HSE03 gives cubic PtAgCu2 (space group Fm-3m, cubic) a density of states N(E) averaged over approximately E_F ± 0.2 eV of 0.217 states/eV per atom and an average Fermi velocity of 10.33 10⁵ m/s.
r²SCAN predicts that orthorhombic TiFe2Co2Au (space group Imm2, orthorhombic) (under biaxial strain of -1% in the (001) plane) (remark: doubtful) has a lowest Γ-point phonon frequency excluding acoustic modes (imaginary reported as negative) of 121.6 1/cm.
vdW-DF2 gives TaNb2N3 (space group Amm2) a V/N of 12 Å³ per atom.
r²SCAN gives orthorhombic LaGdGa2Al6 (space group Amm2, orthorhombic) a K_0 of 78 GPa.
BEEF-vdW predicts that Mg2HgZnTe4 (space group P-4m2) has a single-crystal elastic constant C13 of 28.00 GPa, a single-crystal elastic constant C33 of 45.41 GPa, a single-crystal elastic constant C44 of 18.65 GPa, a ν (Hill average) of 0.320, a polycrystalline P-wave velocity of 3.250 km/s and a v_t (polycrystal) of 1.674 km/s.
PBEsol gives cubic ScNbRh4 (space group F-43m, cubic) a lowest Γ-point phonon frequency excluding acoustic modes (imaginary reported as negative) of -106.7 1/cm.
MACE-MPA-0 (machine-learned potential) predicts that rhombohedral Nb2Mn3Sn (space group R-3m, rhombohedral) has an isotropic shear modulus μ (Hill approximation) of 71.51 GPa, an aggregate Young's modulus Y (VRH) of 183.8 GPa, a single-crystal elastic constant C11 of 245.2 GPa, a single-crystal elastic constant C12 of 127.0 GPa, a single-crystal elastic constant C13 of 75.20 GPa and a single-crystal elastic constant C33 of 244.8 GPa.
PBEsol gives tetragonal MgGaP (space group P4/nmm, tetragonal) a V/N of 19 Å³ per atom.
mTASK gives rhombohedral ZnZrO3 (space group R3c, rhombohedral) (remark: doubtful) an electron band mass of 0.75 mₑ.
PBEsol gives Ta4Mo (space group R-3m) (+0.75% uniaxial strain along [11-20]) a density of states N(E) averaged over approximately E_F ± 0.2 eV of 1.047 states/eV per atom, a strain energy of 0.564 meV atom⁻¹ and a uniaxial tensile stress (negative in compression) of 1.324 GPa.
PET-OMat-S (machine-learned potential) gives ZrNiGeSi (space group Pmn21) a lowest Γ-point phonon frequency excluding acoustic modes (imaginary reported as negative) of 54.50 1/cm.
PBEsol predicts that hexagonal V4AgCuC2 (space group P-6m2, hexagonal) has a theoretical E_g of 0.0 eV.
r²SCAN predicts that TiTa4Mo (space group C2/m) (-0.75% uniaxial strain along [100]) has a lowest Γ-point phonon frequency excluding acoustic modes (imaginary reported as negative) of 104.0 1/cm.
MACE-MPA-0 (machine-learned potential) gives trigonal MgCd2Zn3Se6 (space group P3m1, trigonal) an enthalpy of formation of -0.8 eV/atom.
HISS predicts that tetragonal Nb3B2 (space group P4/mbm, tetragonal) has a V/N of 12 Å³ per atom.
r²SCAN predicts that monoclinic SnCd3STe3 (space group Pm, monoclinic) has a Debye temperature from elastic constants of 156.7 K.
PBEsol gives GaAlSTe2 (space group Cc) a mean electronic dielectric constant ε_∞ of 8.072 and a long-wavelength index of refraction (isotropic average) of 2.841.
SOGGA11 predicts that rhombohedral Ca2BiBr (space group R-3m, rhombohedral) (uniaxial [0001] strain of +2%) has a strain energy of 0.726 meV atom⁻¹ and a uniaxial tensile stress (negative in compression) of 0.535 GPa.
LDA gives tetragonal CuGa2AsS2 (space group I-4m2, tetragonal) (remark: without LO-TO splitting) a highest-frequency Γ mode without LO–TO splitting of 361 1/cm.
r²SCAN predicts that Sr2AgAs (space group Fm-3m) (on the lattice of Ba2AgAs) has a ⟨d_NN⟩ of 3.478 Å and a mean bond length between the Sr site and its 8 nearest neighbours of 3.478 Å.
r²SCAN+D4 gives chalcopyrite LiInSe2 (space group I-42d) a lowest Γ-point phonon frequency excluding acoustic modes (imaginary reported as negative) of 64.20 1/cm, a mean electronic dielectric constant ε_∞ of 5.358, a long-wavelength index of refraction (isotropic average) of 2.315 and a birefringence Δn (n_e − n_o) of 0.072. Measurements on LiInSe2 (Pna21) find a refractive index of 2.339 (single crystal, at 1000 nm, middle principal value, as-grown crystal, n_Y).
CHGNet 0.3.0 (machine-learned potential) gives rhombohedral Y2In2GaN5 (space group R-3m, rhombohedral) (under biaxial strain of -2.25% in the (10-10) plane) a strain energy of 5.358 meV atom⁻¹ and an average in-plane stress (tensile positive) of -3.426 GPa.
r²SCAN-L predicts that beta-WB (space group Cmcm, orthorhombic) (uniaxially strained by +2.4% along [010], zero transverse strain) has a theoretical E_g of 0.0 eV. Experimentally, unstrained WB (Cmcm) has a band gap of 0 eV (a metal, no gap).
r²SCAN predicts that cubic HfPdAgAl (space group F-43m, cubic) (external pressure of 5 GPa) (remark: without LO-TO splitting) has a highest-frequency Γ mode without LO–TO splitting of 242 1/cm.